DFT (PBE) gives Al$_3$Ga$_2$ScN$_6$ (space group Cm) a volume of 11.6 Å³/atom.
PET-OMat-S (machine-learned potential) predicts that Co$_4$Fe$_5$V (space group P4/mmm) has a volume of 11.6 Å³/atom.
rigid-ion Morse (force field) predicts that cubic perovskite barium zirconium oxide (+1.6% biaxial strain in the (110) plane) has a volume of 15.1 Å³/atom. In the lab, unstrained BaZrO3 (Pm-3m) shows a volume of 14.73 Å³/atom (diffraction).
rSCAN predicts that beta-Ge3N4 (space group P63/m) has a volume of 12.3 Å³/atom.
DFT (PBEsol) predicts that Li6S2HCl (space group C2) (remark: doubtful) has a volume of 17.0 Å³/atom.
DFT (PBE) gives OsMnTi$_2$ (space group Fm$\bar{3}$m) a volume of 14.1 Å³/atom.
DFT (PBE) gives A15 Mo3Ga (space group Pm-3n) (at 3 GPa) a volume of 15.1 Å³/atom. In experiments on Mo3Ga (Pm-3n) at ambient pressure, the volume is 15.11 Å³/atom (300 K, diffraction).
MACE-MPA-0 (machine-learned potential) predicts that Sn$_2$Cu$_3$Ni$_3$ (space group Pmm2) (-0.5% biaxial strain in the (001) plane) has a volume of 13.5 Å³/atom.